First-principles data

PBEsol run on ordered TiGa₀.₅Al₀.₅ (Cmmm), +0.75% biaxial strain in the (100) plane, {100} in the parent tetragonal cell finished: a-axis length = 5.537 Å, unit cell dimension b = 8.015 Å, c = 2.820 Å
r²SCAN run on ordered Sc₀.₇₅Al₀.₂₅N (I4/mmm) finished: a-axis length = 4.440 Å, c = 8.743 Å
PBEsol run on Mg3P2 (Pn-3m) finished: a-axis length = 5.982 Å, density = 2.092 g/cm³, mean distance to the closest neighbouring atom = 2.590 Å, mean interatomic distance between phosphorus and its 6 nearest neighbouring atoms = 2.590 Å [observed: a = 5.92 Å (diffraction); Mg3P2 (Ia-3): density = 2.055 g/cm³]
PBEsol run on Pb₅SnS₄Se₂ (P1), Bi_Pb (site 5 of 5), 1/15 substitution finished: a-axis length = 4.194 Å, unit cell dimension b = 8.431 Å, c = 9.398 Å, mean dopant-site bond length (CN = 6) = 2.885 Å, relative change in volume per atom = -0.150 %
PBEsol run on InGaZnO₄ (R3m), Si_Ga, 1/4 substitution finished: a-axis length = 3.317 Å, c = 25.62 Å, mean dopant-site bond length (CN = 5) = 1.765 Å, relative change in volume per atom = -0.355 %
PBE+D3(BJ) run on InSbTe₃ (P-1), Pb_In, 1/6 substitution finished: a-axis length = 4.260 Å, unit cell dimension b = 7.395 Å, c = 10.13 Å, mean dopant-site bond length (CN = 6) = 3.167 Å, relative change in volume per atom = 0.720 %
PBEsol run on Si4Ge3Sn (P3m1), P substituting for Sn, 1 in 4 finished: a-axis length = 3.957 Å, c = 13.10 Å, mean dopant-site bond length (CN = 4) = 2.415 Å, relative change in volume per atom = -1.805 %
PBE+D3(BJ) run on ε-InSe (P-6m2) finished: a-axis length = 4.037 Å, c = 16.61 Å, density = 5.490 g/cm³, mean distance to the closest neighbouring atom = 2.661 Å, mean interlayer spacing ⟨d⟩ = 8.306 Å [observed: a = 4.005, c = 16.64 Å (X-ray diffraction); InSe (phase not stated): density = 5.55 g/cm³]
LDA run on CaMg₃O₈ (R-3), Na_Mg, 1/12 substitution finished: a-axis length = 6.914 Å, c = 8.585 Å, mean dopant-site bond length (CN = 6) = 2.210 Å, relative change in volume per atom = 0.781 %
r²SCAN run on WReO₆ (Fm-3m), substitutional vanadium impurity at the tungsten site, 1/4 substitution finished: a-axis length = 7.540 Å, mean dopant-site bond length (CN = 6) = 1.897 Å, relative change in volume per atom = -1.239 %
PBE run on B2 TiCo finished: a-axis length = 2.981 Å, density = 6.696 g/cm³, mean distance to the closest neighbouring atom = 2.582 Å, closest atom–atom distance = 2.582 Å [observed: a = 2.986 Å (powder, X-ray diffraction)]
r²SCAN run on WS₃ (Pm-3m), Mo_W, 1/8 substitution finished: a-axis length = 4.659 Å, mean dopant-site bond length (CN = 6) = 2.336 Å, relative change in volume per atom = 0.060 %
r²SCAN run on Na6ZnSn2 (C2/m), Sb substituting for Sn, 12.5% Sb finished: a-axis length = 9.991 Å, unit cell dimension b = 5.441 Å, c = 9.321 Å, average distance from the dopant atom to the nearest neighboring atom = 2.587 Å, relative change in volume per atom = -0.480 %
PBE+D3(BJ) run on CdI₂O₆ (P2₁2₁2₁) finished: a-axis length = 5.620 Å, unit cell dimension b = 5.831 Å, c = 17.33 Å, density = 5.407 g/cm³, mean distance to the closest neighbouring atom = 1.905 Å, mean interlayer spacing ⟨d⟩ = 8.664 Å [observed: a = 5.582, b = 5.856, c = 17.47 Å (diffraction, on the paper's own axes); CdI2O6 (phase not stated): density = 6.48 g/cm³ (298 K)]
PBE run on Mg2SSe (I-4m2), N substituting for S, 1 in 8 finished: a-axis length = 8.149 Å, c = 11.62 Å, mean dopant-site bond length (CN = 4) = 2.068 Å, relative change in volume per atom = -3.188 %
PBEsol run on Hf₂ZrTiO₈ (I-4) finished: a-axis length = 4.999 Å, c = 10.32 Å